Computed values

NbScSe2Te2 (space group P-6m2, no. 187) by PBE+D3(BJ) -> average volume per atom 24.6 Å³/atom
ordered MgHf0.5Zr0.5O3 (space group Amm2, no. 38), external pressure of 12 GPa by PET-OMAD-S+D3(BJ) (machine-learned potential) -> average volume per atom 12.5 Å³/atom
ordered Sn1.5Si0.5C (space group P3m1, no. 156) by DFT-LDA -> average volume per atom 18.3 Å³/atom
TiNbO4 (space group Cmmm) by MACE-MPA-0 (machine-learned potential) -> average volume per atom 11.5 Å³/atom
RuCo3Si8 (space group Cmmm) by GGA-PBE -> average volume per atom 13.4 Å³/atom
TiSrO3 (space group P4mm, no. 99) by GGA-PBE -> average volume per atom 12.4 Å³/atom; vs experimental value: TiSrO3 (Pm-3m): volume 11.85 Å³/atom (diffraction)
GaIn2PAs2 (space group Cm, no. 8), (001) in-plane biaxial strain of -1% by GGA-PBEsol -> average volume per atom 25.0 Å³/atom
GaInZnTe4 (space group C2, no. 5) by GGA-PBEsol (remark: doubtful: it relaxed to a cell whose proportions differ from the given one's by over 8%) -> average volume per atom 31.1 Å³/atom
Sn2ZrCa3O9 (space group Cmmm, no. 65) by GGA-PBE -> average volume per atom 13.7 Å³/atom
Al2Cu2Ti3 (space group I4mm, no. 107), (001) in-plane biaxial strain of -3% by GGA-PBEsol -> average volume per atom 14.2 Å³/atom
ordered Sc0.5In0.375Ga0.125N (space group Pm, no. 6) by GGA-PBEsol -> average volume per atom 11.5 Å³/atom
ordered Na0.5Li0.5S (space group P3m1, no. 156), (0001) in-plane biaxial strain of +1% by PBEsol+D3 -> average volume per atom 18.8 Å³/atom
body-centered cubic Nb, (001) in-plane biaxial strain of +2% by GGA-PBE -> average volume per atom 18.5 Å³/atom; vs experimental value: unstrained Nb (Im-3m): volume 18.56 Å³/atom (diffraction)
AlScO3 (space group I4/mcm, no. 140), external pressure of 8 GPa by rigid-ion Morse (force field) -> average volume per atom 9.5 Å³/atom; vs experimental value: AlScO3 (Pnma) at ambient pressure: volume 9.30 Å³/atom (283 K, diffraction)
ordered Hf0.25Zr0.75S2 (space group P-42m, no. 111), external pressure of 3 GPa by GGA-PBE -> average volume per atom 20.0 Å³/atom
LiH (space group Fm-3m), -1% uniaxial strain along [111] by GGA-PBE -> average volume per atom 7.9 Å³/atom; vs experimental value: unstrained LiH (Fm-3m): volume 8.16 Å³/atom (diffraction)